Within r²SCAN+rVV10, MgRbSb (P-6m2) is found to have a cell volume per atom of 37 Å^3/atom.

WMnO4 (F-43m) was studied in PBE, where its maximum on-site magnetic moment equals 3.83 Bohr magnetons, its saturation magnetic polarisation Js equals 0.00 T and its energetic preference for ferromagnetism over the lowest-lying alternative ordering equals -27 meV per magnetic atom. In experiments on WMnO4 (P2/c), the ordered moment is 4.6 μB (for Mn, at a low temperature, by neutron powder diffraction, on a polycrystal).

Within r²SCAN+rVV10, Cr2OSe2 (I4/mmm) is found to have a maximum on-site magnetic moment of 2.32 Bohr magnetons, a saturation magnetic polarisation Js of 0.00 T and an energetic preference for ferromagnetism over the lowest-lying alternative ordering of -265 meV per magnetic atom.

MnFe2S4 (I-4) was studied in r2SCAN, where its net magnetization equals 0.7 μ_B/atom.